Crystal  Symmetry  Case  experimental value  Theory  Remark  Result
MnSn2  No. 140  -  ordered moment 2.3 μB (tetragonal, for Mn, neutron diffraction)  HSE03  -  largest spin moment on one atom 3.722 μB
Sb3Te2Se2  No. 12  (001) facet, 14.3 Å film  -  optB88-vdW  -  density of states within about 0.2 eV of the Fermi level 0.317 states/eV per atom
rammelsbergite (NiAs2)  No. 58  (100) facet, 9.5 Å film  -  PET-OMat-S (machine-learned potential)  -  surface energy 1.20 J/m2
Ta2AgCuAl2  Pm  Sc substituting for Ta (next to 2 Ag, 7 Al, 3 Cu and 4 Ta), 1 in 12  -  PBEsol  -  density of states within about 0.4 eV of the Fermi level 0.718 states/eV per atom
IrGe  No. 62  (100) facet, 13.9 Å film  bulk IrGe (Pnma): band gap 0 eV (a metal, no gap)  PBEsol  -  calculated band gap 0.00 eV
SrCaAg  I4mm  (100) surface, 3.8 Å film  -  PBEsol  -  surface energy 0.65 J/m2
Ba3Zn11  No. 71  -  -  HSE06  -  volume 22.7 Å³/atom
Na3NbS2Se2  No. 42  neutral Se-on-Nb antisite, 32-atom cell  -  HSE06  -  calculated widest gap near the Fermi level 1.047 eV; calculated gap between filled and empty levels 1.034 eV; net spin moment of the cell 1 μB; largest spin moment on one atom 0.290 μB
α-TeO2  P41212  Ru substituting for Te, 1 in 8  -  PBEsol+DMFT  -  largest lasting moment of a d shell in the paramagnet 1.760 μB; largest instantaneous moment of a d shell 2.094 μB
LaRhAsO  P4/nmm  Pb substituting for As, 1 in 8  -  mBEEF  -  density of states within about 0.4 eV of the Fermi level 0.395 states/eV per atom
Mg2ZnHg7S6Se4  No. 5  -  -  N12  -  electron effective mass 0.05 m_e
Ti5C3P2  No. 166  O substituting for C (site 1 of 2), 1 in 12  -  r2SCAN  -  lattice constant a 3.170 Å; lattice constant c 41.55 Å; mean distance from the doped site to its 6 nearest neighbours 2.198 Å; change in volume per atom -0.323 %
Ta4V2C3  P3m1  neutral C vacancy (site 2 of 3), 36-atom cell  -  r2SCAN  -  mean outward shift of the defect site's first shell of neighbours 0.038 Å; largest shift of a host atom 0.078 Å
WMoSSe3  P21/m  sheet, 2 layers  -  LDA  -  ionization potential 5.11 eV
AgRhGeS4  No. 74  As substituting for S (next to 1 Ag, 1 Ge and 2 Rh), 1 in 16  -  r²SCAN+D3(BJ)-ATM  doubtful: the moment doesn't fit the electron count, so bands are partly filled on this k-mesh  net spin moment of the cell 0.503 μB; largest spin moment on one atom 0.089 μB
RhAl2  P-62m  (10-10) surface, 6.1 Å film  -  PBEsol  -  surface energy 1.86 J/m2
CuTa2O6  Imm2  Ti substituting for Ta, 1 in 8  undoped CuTa2O6 (phase not stated): band gap 2.4 eV (approximate)  r2SCAN  doubtful  calculated widest gap near the Fermi level 1.621 eV
BaYF5  No. 71  -  -  PBEsol  -  volume 21.2 Å³/atom
Nb3Rh7  No. 12  -  -  PBEsol  -  elastic Debye temperature 461.8 K
BaCoTe2O8  No. 12  -  -  r²SCAN+rVV10  -  formation energy -1.43 eV/atom
Ta2MoCo8Ni  P3m1  neutral Mo-on-Ta antisite (next to 10 Co, 3 Ni and 3 Ta), 36-atom cell, from the pure elements  -  r2SCAN  doubtful: it includes the strain energy of another functional's geometry  formation energy 0.67 eV
Ta2NbSe12I  No. 114  -  -  HSE06  doubtful: it includes the strain energy of another functional's geometry  energy of mixing from Nb3Se12I and Ta3Se12I in the P4/mnc structure -6.902 meV/atom
SnTeS4  No. 12  freestanding sheet, 5 layers  -  HSE06+D3  doubtful: the cell may not be fully relaxed  calculated smallest direct gap 1.475 eV
FeCo2Pt  -  (100) slab, about 7 Å thick  -  HSE06  -  work function 4.36 eV
Tl3AsO4  No. 173  -  -  HSE06  -  calculated band gap 3.54 eV
Te2O3F2  No. 2  P substituting for O (site 3 of 3), 1 in 12  -  r²SCAN+D4  -  substitution energy 4.69 eV
Mg3CdSn2O8  No. 12  neutral vacancy on the O sublattice (next to 1 Cd, 1 Mg and 2 Sn), 28-atom cell  -  r2SCAN  -  mean outward shift of the defect site's first shell of neighbours -0.007 Å; largest shift of a host atom 0.199 Å
RbSb2Se4  No. 2  (001) facet, 9.3 Å film  -  HISS+SOC  -  calculated smallest direct gap 2.619 eV
Ca2Ni2GaC  No. 71  (100) facet, 4.0 Å film  -  MACE-MPA-0 (machine-learned potential)  -  surface energy 1.04 J/m2
CaTaPd6  No. 123  In substituting for Pd (next to 4 Ca and 8 Pd), 1 in 24  -  SevenNet-0 (machine-learned potential)  -  substitution energy 0.25 eV
W2MoCrC3N  No. 1  -  -  PET-OMat-S (machine-learned potential)  -  transverse speed of sound in a polycrystal 4.431 km/s; elastic Debye temperature 679.2 K
Cu3Au-type MnNi3  -  Sc substituting for Ni, 1 in 24  -  BEEF-vdW  doubtful: it includes the strain energy of another functional's geometry  substitution energy -0.41 eV